{"formula": "hexagonal YAuSi", "sg": "P6_3/mmc, no. 194", "xc": "PBE", "smallest principal plasma frequency [eV]": 3.04, "maximum plasma frequency over all directions [eV]": 3.47, "Fermi velocity (RMS average) [10⁵ m/s]": 4.30, "product of bulk resistivity and electron mean free path [10⁻¹⁶ Ω m²]": 22.5, "resistivity × electron MFP, best axis [10⁻¹⁶ Ω m²]": 18.7, "resistivity scaling figure of merit ρ0 × λ (worst axis) [10⁻¹⁶ Ω m²]": 25.1}
{"formula": "monoclinic ordered Na0.5Li1.5S", "sg": "P2_1/m, no. 11", "xc": "r²SCAN+rVV10", "EB of the lowest-lying exciton with ionic screening included [eV]": 0.0791, "radius aX of the lowest-lying exciton (lattice polarisation included) [Å]": 9.2, "relative decrease in lowest-exciton binding energy from ionic screening [%]": 66, "phonon energy ħω below which 90% of the lattice screening arises [meV]": 59}
{"formula": "Ac2O2(C4O4)", "sg": "C2/m", "xc": "r²SCAN+rVV10", "remark": "without LO-TO splitting", "maximum zone-center phonon frequency (no LO-TO splitting) [cm^-1]": 1828}
{"formula": "K3CuMo2O8", "sg": "C2/c", "xc": "r2SCAN", "density ρ [g/cm³]": 3.56, "formation energy ΔEcp relative to the most competing phases [meV/atom]": 52, "cohesive energy per atom [eV/atom]": 4.90}
{"formula": "monoclinic Ga2GeAs2", "sg": "Cm, no. 8", "case": "temperature: 300, grain: 50", "xc": "Boltzmann equation in PET-MAD, on a structure that the potential relaxed and DFT didn't", "proportion of lattice thermal conductivity due to interband phonon tunnelling at room temperature (Boltzmann transport, machine-learned interatomic potential) [%]": 1, "τ_4ph⁻¹/τ_tot⁻¹ for heat-carrying phonons at room temperature (machine-learned potential, Boltzmann equation) [%]": 10, "Λ at κ_cum/κL = 0.5 (MLP-based phonon BTE, 300 K) [nm]": 180.0, "average lattice thermal conductivity at room temperature for a grain size of 50 nm (BTE, machine-learning potential) [W m⁻¹ K⁻¹]": 8.86}
{"formula": "monoclinic Sc2(CN2)3", "sg": "C2/m, no. 12", "xc": "r2SCAN", "V/N [Å^3/atom]": 14}
{"formula": "trigonal CaMn2Sb2", "sg": "P-3m1, no. 164", "xc": "r²SCAN+rVV10", "maximum local moment m_max [μB]": 4.22, "net magnetization [T]": 0.00, "measured": "ordered moment 3.46 μB (for Mn, neutron diffraction)"}
{"formula": "tetragonal Rb2PdH4", "sg": "I4/mmm, no. 139", "xc": "r²SCAN+rVV10", "density ρ [g/cm³]": 3.24, "formation energy ΔEcp relative to the most competing phases [meV/atom]": -24, "cohesive energy per atom [eV/atom]": 2.54}
{"formula": "NaLuPd6O8", "sg": "Pm-3", "xc": "PBEsol, Reuss's bound at 300 K", "Reuss-averaged bulk modulus at room temperature (PBEsol) [GPa]": 176}
{"formula": "monoclinic Li2CaZrSe4", "sg": "C2, no. 5", "xc": "r2SCAN", "net magnetic moment μ [μB per atom]": 0.0}
{"formula": "triclinic KTaSiS5", "sg": "P1, no. 1", "xc": "r²SCAN+rVV10", "E_form [eV/atom]": -1.1}
{"formula": "triclinic Sb4Br3", "sg": "P-1, no. 2", "xc": "r²SCAN+D4", "E_form [eV/atom]": -0.3}
{"formula": "Ag3TeCl", "sg": "R3", "xc": "r²SCAN with spin-orbit coupling", "fraction of the CBM spin texture along a single axis (r2SCAN) [%]": 50, "CB-edge spin splitting Δc from r2SCAN [meV]": 55, "proportion of spin along one axis at the top of the valence band (r2SCAN meta-GGA) [%]": 87, "r²SCAN spin-splitting energy ΔE at the VBM [meV]": 69, "αR (CBM, r2SCAN) [eV Å]": 0.65}
{"formula": "Y2ZnN2S", "sg": "R-3m", "xc": "r2SCAN", "V/N [Å^3/atom]": 18}
{"formula": "orthorhombic SbO(AsO4)", "sg": "P2_12_12_1, no. 19", "xc": "r²SCAN+rVV10", "E_form [eV/atom]": -1.4}
{"formula": "monoclinic ScNi3CuH4", "sg": "Cm, no. 8", "xc": "r2SCAN", "V/N [Å^3/atom]": 8}
{"formula": "cubic ScTc", "sg": "Pm-3m, no. 221", "xc": "r2SCAN", "E_form [eV/atom]": 0.0}
{"formula": "triclinic Sr2(TeO3)Br2", "sg": "P1, no. 1", "xc": "r2SCAN", "E_form [eV/atom]": -2.1}
{"formula": "rhombohedral TlSe", "sg": "R-3m, no. 166", "xc": "r2SCAN", "V/N [Å^3/atom]": 28, "measured": "TlSe (I4/mcm): volume 28.02 Å³/atom (diffraction)"}
{"formula": "trigonal LiCu3Zn2", "sg": "P-3m1, no. 164", "xc": "r2SCAN", "E_form [eV/atom]": -0.1}
{"formula": "rocksalt BaTe", "sg": "Fm-3m, no. 225", "case": "temperature: 300, bands: hse06, carriers: electrons, doping: 19", "xc": "strained cells' levels (r²SCAN, without spin-orbit coupling)", "deformation potential constant E1 for electrons [eV]": 3.6}
{"formula": "tetragonal YRu2Si2", "sg": "I4/mmm, no. 139", "xc": "PBEsol", "E_form [eV/atom]": -0.9}
{"formula": "Cs3Hg6Sn4F23", "sg": "C2/m", "xc": "an independent-particle absorption spectrum (r²SCAN, shifted to HSE06's gap)", "optical birefringence at 589 nm": 0.530, "real refractive index (589 nm)": 1.84, "calculated blueshift of the optical absorption onset from the electronic band gap [eV]": 0.17}
{"formula": "CsCl-type YAl", "xc": "r2SCAN", "solar absorption efficiency of a flat surface [%]": 42, "negative of the ratio of the real to the imaginary part of the permittivity at 633 nm": 0.05, "reflectivity at 633 nm [%]": 62, "visible light transmission (VLT) at 10 nm film thickness [%]": 15, "polarization-dependent reflectance difference (633 nm) [points]": 0, "imaginary part of the interband dielectric function averaged over 800–2500 nm": 19.0}